DFT results

YSc2In2N5 in No. 71, +1.6% (001) biaxial strain
functional: HSEsol
calculated E_gap: 1.86 eV

Cd3SeTe2 in No. 164
functional: DFT (PBEsol)
c33: 88.04 GPa
c44: 31.83 GPa
polycrystalline Poisson's ratio ν (Hill average): 0.321
longitudinal wave speed c_L in a polycrystal: 3.588 km s⁻¹
v_t (polycrystal): 1.841 km s⁻¹
elastic Debye temperature θ_D: 208.7 K

Ti3Mo5CN7 in No. 8
functional: PET-OMAD-S (machine-learned potential)
formation energy from the elements: -0.95 eV per atom

Pb2CoVO6 in No. 25
functional: RPBE
remark: doubtful: it includes the strain energy of another functional's geometry
formation energy from the elements: -1.38 eV per atom

Pb3Sn3S5Se in No. 8, under biaxial strain of -4.5% in the (001) plane, other dimensions fixed
functional: DFT (PBEsol)
calculated E_gap: 0.00 eV

W4BTe in No. 119
functional: DFT (PBEsol)
calculated E_gap: 0.00 eV

Bi2Te3 in R-3m
functional: SevenNet-l3i5+D3(BJ) (machine-learned potential)
arithmetic mean of the Voigt and Reuss shear moduli: 16.18 GPa
VRH Young's modulus: 42.23 GPa
c11: 61.03 GPa
c12: 22.36 GPa
c13: 28.43 GPa
c33: 45.16 GPa
measured: shear modulus 18 GPa (polycrystal, 300 K, resonant ultrasound), Young's modulus 32.4 GPa (single crystal, bulk, nanoindentation), C11 68.5 GPa (280 K, ultrasound), C12 21.8 GPa (280 K, ultrasound), C13 27 GPa (280 K, ultrasound), C33 52 GPa (Brillouin scattering near the c axis)

beryllium in No. 194, -0.8% (0001) biaxial strain
functional: DFT (PBE)
V/N: 7.7 Å³ per atom
measured: unstrained Be (P63/mmc): volume 8.11 Å³/atom (diffraction)

BiScSTe2 in No. 160
functional: PBE+D3(BJ)
density: 6.546 g/cm³
average nearest-neighbor distance: 2.845 angstrom
lattice constant a: 4.044 angstrom
lattice parameter c: 29.08 angstrom
mean bond length between the Sc site and its 6 nearest neighbours: 2.786 angstrom

hafnium nitride in No. 194
functional: SevenNet-l3i5 (machine-learned potential)
formation energy from the elements: -1.76 eV per atom
measured: HfN (Fm-3m): formation enthalpy -368.84 kJ/mol, or -1.9114 eV/atom (298 K)

2H-WSe2 in P63/mmc, +3% uniaxial strain along [11-20], other dimensions held
functional: PBE+D3(BJ)
average nearest-neighbor distance: 2.533 angstrom
minimum distance from Se to its nearest neighbors: 2.533 angstrom
d_max from Se to its first coordination shell: 2.552 angstrom

β-ThNi2P2, +2.25% (100) biaxial strain
functional: r2SCAN meta-GGA
lattice parameter c: 9.158 angstrom
density: 8.845 g/cm³
average nearest-neighbor distance: 2.441 angstrom
minimum distance from P to its nearest neighbors: 2.265 angstrom
d_max from P to its first coordination shell: 2.405 angstrom
strain along the (100) plane normal: -2.196 %
measured: unstrained ThNi2P2 (P4/nmm): a = 4.085, c = 9.08 Å (Guinier X-ray powder diffraction)

CuBiOTe in No. 129, +1% (001) biaxial strain
functional: WC
remark: doubtful
D(E) averaged from about 0.2 eV below to about 0.2 eV above E_F: 0.103 states/eV per atom

CaMn2O4 in No. 15
functional: revTPSS
magnetic moment per atom: 0.00 μB per atom

paraelectric antimony sulfoiodide, +1.2% strain applied along the [010] axis
functional: r2SCAN+D3(BJ)
d_max from S to its first coordination shell: 2.701 angstrom
mean lateral strain ε_lat: -0.386 %

tetragonal CsAuCl3 perovskite in No. 139
functional: HSE06@PBE
calculated min. direct gap: 1.399 eV

calcium sulfate in No. 216, -1% strain applied along the [111] axis
functional: PBEsol+D3(BJ)
average electron effective mass: 0.52 m_0

GeHfO4 in No. 65, -0.8% strain applied along the [001] axis
functional: DFT (PBE)
d_max from Hf to its first coordination shell: 2.125 angstrom
mean lateral strain ε_lat: 0.249 %

alpha′-Ag3In
functional: DFT (PBE)
formation energy from the elements: -0.04 eV per atom

LaRh3B2 in No. 191
functional: DFT (PBEsol)
D(E) averaged from about 0.2 eV below to about 0.2 eV above E_F: 0.546 states/eV per atom

Li2MgI4 in No. 111
functional: DFT (PBE)
lowest q = 0 optical phonon frequency ν_opt (minus sign if imaginary): 41.98 cm^-1

LaYTi2O6 in No. 225
functional: DFT (PBEsol)
V/N: 11.6 Å³ per atom

Li2Ag4PtNi in No. 166
functional: PET-OMat-S (machine-learned potential)
remark: without LO-TO splitting
highest phonon wavenumber at q = 0 (without LO–TO splitting): 332 cm^-1

CdMg5Te6 in No. 5
functional: PET-MAD-S 1.6 (machine-learned potential)
V/N: 27.2 Å³ per atom

Li2SnN2 in No. 164, uniaxial ε_[0001] = +1.5%, ε_⊥ = 0
functional: PBE+D3
strain energy: 1.337 meV atom⁻¹
applied uniaxial stress (σ > 0 for tension): 2.732 GPa

CaY6Ag in No. 187
functional: DFT (PBE)
density: 4.570 g/cm³
average nearest-neighbor distance: 3.477 angstrom
lattice constant a: 7.124 angstrom
lattice parameter c: 5.633 angstrom
mean bond length between the Ca site and its 12 nearest neighbours: 3.522 angstrom

Heusler LiAg2In in Fm-3m, +2% uniaxial strain along [111]
functional: SCAN
D(E) averaged from about 0.2 eV below to about 0.2 eV above E_F: 0.268 states/eV per atom
⟨v_F⟩: 12.82 10⁵ m/s

NiBi2PbO6 in No. 146
functional: DFT (PBEsol)
remark: doubtful
directional harmonic mean hole mass ⟨1/m_h*⟩⁻¹: 1.633 m_0

lanthanum oxide in No. 191, initial space group P-62m
functional: DFT (PBE)
remark: without LO-TO splitting
highest phonon wavenumber at q = 0 (without LO–TO splitting): 554 cm^-1
measured: La2O3 (P-3m1): highest zone-centre phonon 408 cm⁻¹ (single crystal, Raman spectroscopy)

ordered In0.6Al0.4P0.6As0.4 in No. 44
functional: HSE06 hybrid DFT
calculated min. direct gap: 1.846 eV

Sc3InN4 in P4/mmm
functional: RPBE
arithmetic mean of the Voigt and Reuss shear moduli: 120.9 GPa
VRH Young's modulus: 293.1 GPa
c11: 355.3 GPa
c12: 47.58 GPa
c13: 107.0 GPa

CoAl2 in No. 164
functional: rVV10
remark: without LO-TO splitting
highest phonon wavenumber at q = 0 (without LO–TO splitting): 347 cm^-1